Calculated properties

According to r2SCAN+rVV10, BaBi5 [Immm, no. 71] has a mean atomic volume of 34.3 A^3/atom. According to r²SCAN, K2Y2NpO6 [C2/m, no. 12] has a mean atomic volume of 17.9 A^3/atom. According to r²SCAN, Hf2Co2In [Immm] has a mean atomic volume of 16.9 A^3/atom. At the r²SCAN level, NbVCoPt [Pmmm, no. 47] shows a mean atomic volume of 14.2 A^3/atom. At the r2SCAN+U level, CrRhO4 [Cmmm, no. 65] shows a mean atomic volume of 10.0 A^3/atom. At the r²SCAN level, NiInGa2 [Cmcm, no. 63] shows a mean atomic volume of 16.3 A^3/atom. At the r²SCAN level, BaNi4Sb12 [Im-3] shows a mean atomic volume of 23.8 A^3/atom. At the r2SCAN+rVV10 level, C3H6F3O3SSe2 [P-1] shows a mean atomic volume of 12.2 A^3/atom. Experimentally, it has a volume of 12.73 Å³/atom (173 K, diffraction). At the r²SCAN level, Sr3Au4Sn7 [C2/m] shows a mean atomic volume of 25.7 A^3/atom. According to r²SCAN, Tm3Rh3Ga8 [Immm, no. 71] has a mean atomic volume of 17.4 A^3/atom. At the r2SCAN+U level, BaCu2(AsO4)2 [P-1] shows a mean atomic volume of 14.8 A^3/atom. When BaCu2(AsO4)2 (P21/c) is measured, the volume is 13.88 Å³/atom (diffraction). According to r2SCAN+U+rVV10, K2AgMnBr6 [C2/m, no. 12] has a mean atomic volume of 29.0 A^3/atom. At the r²SCAN level, PtAu8Zn2 [C2/m, no. 12] shows a mean atomic volume of 16.6 A^3/atom. At the r²SCAN level, FeRu4ZnGa2 [P4/mmm] shows a mean atomic volume of 13.3 A^3/atom. At the r²SCAN level, Co(IO3)2 [P21] shows a mean atomic volume of 14.7 A^3/atom. At the r2SCAN+rVV10 level, C13H16N4O4S [P-1, no. 2] shows a mean atomic volume of 9.4 A^3/atom.